First-principles data

r²SCAN+rVV10 predicts that tetragonal Pt$_{2}$Co$_{5}$Mn (I4/mmm, No. 139) has an electronic DOS in a window of about ±0.2 eV centered on the Fermi energy of 0.531 states/eV per atom, a degree of spin polarisation around E$_{F}$ of -45.78 % and a maximum local spin moment of 3.707 μ_B. HSE06 hybrid DFT gives BaMg2Sb2O8 (R-3) (on the lattice of BaMg2As2O8) a theoretical min. direct gap of 4.112 eV. PET-OMat-S (machine-learned potential) predicts that hexagonal Ge$_{2}$Si$_{3}$ (P6$_{3}$/mmc, No. 194) (remark: without LO-TO splitting) has a maximum zone-center phonon frequency (no LO-TO splitting) of 384 cm⁻¹. DFT-LDA gives orthorhombic PbTi$_{8}$Ge$_{3}$ (Imm2, No. 44) (at 7.5 GPa) a theoretical energy gap of 0.00 eV. Measurements on unstrained SnS2 (P-3m1) find a highest zone-centre phonon of 339 cm⁻¹ (single crystal, room-temperature far-infrared reflectivity). r²SCAN+D3(BJ) gives 2H-tin disulfide (+0.8% uniaxial strain along [11-20]) (remark: without LO-TO splitting) a maximum zone-center phonon frequency (no LO-TO splitting) of 343 cm⁻¹. r²SCAN+SOC predicts that monoclinic LuY$_{3}$Ba$_{4}$O$_{10}$ (Cm, No. 8) (-3% biaxial strain in the (010) plane, other dimensions held) has a theoretical min. direct gap of 3.072 eV. DFT (PBEsol) gives AlBNP (Pmc21) (+3% biaxial strain in the (001) plane) an atomic volume of 12.0 Å³ per atom. MACE-MPA-0 (machine-learned potential) gives rhombohedral NiIr$_{2}$Ba (R$\bar{3}$m, No. 166) an incompressibility of 90 GPa. HSE03 predicts that tetragonal In$_{2}$AuSrGe (I4mm, No. 107) (+1% uniaxial strain along [110]) has a theoretical energy gap of 0.00 eV. B3LYP gives tetragonal Ga$_{4}$AsPSb$_{2}$ (I$\bar{4}$, No. 82) an atomic volume of 26.2 Å³ per atom. HSE06+BSE gives orthorhombic ZnMg$_{4}$O$_{5}$ (Immm, No. 71) an electron–hole binding energy of the lowest direct excitonic state of 0.503 eV and a n at 589 nm including e–h interaction of 1.871. DFT (PBEsol) predicts that ZrZn2Ge (P4/mmm) has an atomic volume of 16.1 Å³ per atom. PET-MAD-S 1.6+D3(BJ) (machine-learned potential) predicts that monoclinic Sr$_{2}$Ra$_{4}$Se$_{3}$S$_{3}$ (C2, No. 5) has an incompressibility of 45 GPa. mBEEF gives rhombohedral AuLiH$_{2}$ (R$\bar{3}$m, No. 166) a formation energy per atom of -0.28 eV/atom. r2SCAN meta-GGA predicts that cubic Pb$_{2}$Ir (Fm$\bar{3}$m, No. 225) has an electronic DOS in a window of about ±0.4 eV centered on the Fermi energy of 0.442 states/eV per atom and a max. Γ phonon freq. (computed cell) of 125.0 cm⁻¹. GW (G₀W₀@r²SCAN) predicts that tetragonal WHg$_{2}$MgN$_{4}$ (I$\bar{4}$2m, No. 121) has a theoretical energy gap of 0.87 eV.